Computed values

Task: estimate the PBE+D3(BJ) result for InS (No. 225) (remark: without LO-TO splitting).
Answer: highest optical phonon frequency at Γ 132 cm-1
When InS (Pnnm) is measured, the highest zone-centre phonon is 317.6 cm⁻¹ (single crystal, 300 K, Raman scattering).

Task: estimate the PBEsol+D3(BJ) result for Ga4C (Pm-3m) (remark: without LO-TO splitting).
Answer: highest optical phonon frequency at Γ 460 cm-1

Q: What does PBE give for InLi₂Tl (No. 216) (remark: without LO-TO splitting)?
A: The highest optical phonon frequency at Γ is 238 cm-1.

Task: estimate the MACE-MPA-0 (machine-learned potential) result for antifluorite Mg₂Sn (No. 225) (at 1 GPa) (remark: without LO-TO splitting).
Answer: highest optical phonon frequency at Γ 206 cm-1
Experimentally, Mg2Sn (antifluorite, Fm-3m) at ambient pressure has a highest zone-centre phonon of 221 cm⁻¹ (ceramic, 300 K, Raman spectroscopy).

Task: estimate the LDA result for vacancy-ordered double perovskite Cs₂I₆Sn (-2% uniaxial strain along [001]) (remark: without LO-TO splitting).
Answer: highest optical phonon frequency at Γ 164 cm-1

Task: estimate the PBE result for N₄PbSi₂ (No. 122) (on the lattice of GeSi2N4) (remark: without LO-TO splitting).
Answer: highest optical phonon frequency at Γ 991 cm-1

Q: What does PET-OMat-S (machine-learned potential) give for AlAsGaSb (No. 160) (+2% biaxial strain in the (0001) plane) (remark: without LO-TO splitting)?
A: The highest optical phonon frequency at Γ is 341 cm-1.

Q: What does r2SCAN give for AgO (No. 131) (+1.5% biaxial strain in the (001) plane) (remark: without LO-TO splitting)?
A: The highest optical phonon frequency at Γ is 462 cm-1.

Task: estimate the MACE-MPA-0 (machine-learned potential) result for Ge₂Pb₂SeTe₃ (No. 47) (remark: without LO-TO splitting).
Answer: highest optical phonon frequency at Γ 153 cm-1

Q: What does PBEsol give for CuAu-ordered AsGa₂P (No. 115) (-1% biaxial strain in the (001) plane) (remark: without LO-TO splitting)?
A: The highest optical phonon frequency at Γ is 348 cm-1.

Q: What does PET-OMAD-S (machine-learned potential) give for N₇Sc₄Y₃ (No. 12) (C2/m order with 48% unlike pairs) (remark: without LO-TO splitting)?
A: The highest optical phonon frequency at Γ is 630 cm-1.

Task: estimate the LDA result for CdTm (No. 221) (on the lattice of TmZn) (remark: without LO-TO splitting).
Answer: highest optical phonon frequency at Γ 152 cm-1